- PbSi3 (lead silicide) (space group P-6m2, #187): PBEsol (remark: without LO-TO splitting) highest Γ-point phonon frequency 453 cm-1
- CaPtN (calcium platinum nitride) (space group P42/mmc, #131): PBEsol formation enthalpy -0.8 eV atom⁻¹
- V4NbC4 (vanadium niobium carbide) (space group I4/m, #87): GFN1-xTB (tight binding) bulk modulus 188 GPa
- Hf3Pd (space group P4/mmm): r²SCAN formation enthalpy -0.3 eV atom⁻¹
- KLaIn2I5Cl (space group P1): PBEsol directionally averaged hole effective mass (harmonic mean) 0.876 m₀, VRH shear modulus G 2.38 GPa, VRH Young's modulus 6.67 GPa, νH 0.403, isotropic aggregate VP 1.895 km s⁻¹
- Ge2 O6 Sc1 Ta1 (space group Amm2, #38): PET-MAD-S 1.6+D3(BJ) (machine-learned potential) bulk modulus 109 GPa
- ordered Zn0.5Cd0.5Te (space group P-4m2, #115), 2:2 superlattice: PET-OMat-S (machine-learned potential) average κL at 300 K 4.530 W/m·K, κph(300 K) perpendicular to the c axis 4.926 W/m·K, c-axis phonon thermal conductivity κph at T = 300 K 3.740 W/m·K, direction-averaged lattice contribution to the thermal conductivity at 300 K with every element isotopically pure 4.622 W/m·K; vs experiment: Zn0.5Cd0.5Te (alloy, F-43m): thermal conductivity 2.473 W/(m K) (295 K, photopyroelectric diffusivity and effusivity)
- Zr-Ti-Au compound ZrTiAu (space group I4mm, #107): HSE06 elastic stiffness constant C13 109.2 GPa, elastic stiffness constant C33 194.0 GPa, elastic stiffness constant C44 81.56 GPa, νH 0.301, isotropic aggregate VP 4.738 km s⁻¹, polycrystalline shear wave velocity 2.526 km s⁻¹
- α-arsenic: r2SCAN+rVV10 atomic volume 22 A^3/atom; vs experiment: volume 21.52 Å³/atom (299 K, diffraction)
- Cl5 F1 Pb2 (space group I4mm, #107): vdW-DF3-opt2 (remark: doubtful) directionally averaged hole effective mass (harmonic mean) 1.914 m₀
- stannite Cu2HgSnSe4 (space group I-42m, #121): SevenNet-l3i5+D3(BJ) (machine-learned potential) atomic volume 25 A^3/atom; vs experiment: volume 24.25 Å³/atom (diffraction)
- Al3 As2 N1 (space group I-4m2, #119), under biaxial strain of +1.5% in the (001) plane: r²SCAN (remark: without LO-TO splitting) highest Γ-point phonon frequency 500 cm-1
- LaRuRh2B (lanthanum ruthenium rhodium boride) (space group P4/mmm, #123): LDA+SOC density of states N(E) averaged over approximately EF ± 0.2 eV 0.783 states/eV per atom
- Cs5ClI4 (space group Immm): MGGAC me* 0.43 m₀
- MgNiO2 (magnesium nickel oxide) (space group P4/mmm, #123): SOGGA (remark: doubtful) atomic volume 9 A^3/atom
- CsK3H4 (space group I4/mmm): PET-OMat-S+D3(BJ) (machine-learned potential) lowest zone-centre optic mode frequency (negative when imaginary) 55.18 cm-1
- Hg1 Mg5 S2 Se2 Te2 (space group P1, #1): HSE06 lowest zone-centre optic mode frequency (negative when imaginary) 39.21 cm-1
- Li-Sc-Ag-Al compound LiScAgAl (space group F-43m, #216): HSE12s (remark: without LO-TO splitting) highest Γ-point phonon frequency 379 cm-1
- Hg1 S1 Te2 Zn2 (space group Imm2, #44): revTPSS calculated lowest direct bandgap 0.376 eV
- ZrRu4Si3 (zirconium ruthenium silicide) (space group P4/mmm, #123): HSE06 bulk modulus 269 GPa
- MgHg2Zn3S6 (magnesium mercury zinc sulfide) (space group P3m1, #156): r²SCAN lowest zone-centre optic mode frequency (negative when imaginary) 20.47 cm-1
- SrMgRh2Ge2 (strontium magnesium rhodium germanide) (space group P-3m1, #164): r²SCAN 300 K lattice-scattering resistivity in the basal plane 15.23 μΩ cm, ρph(300 K) along c 85.74 μΩ cm, electron-phonon interaction constant lambda 0.408, electronic MFP λe (T = 300 K) 7.353 nm
- Cu3Au-type TiPt3: HISS+SOC lowest zone-centre optic mode frequency (negative when imaginary) 108.4 cm-1
- ordered CaS0.5Se0.5 (space group R-3m, #166), under biaxial strain of -0.75% in the (0001) plane: WC atomic volume 24 A^3/atom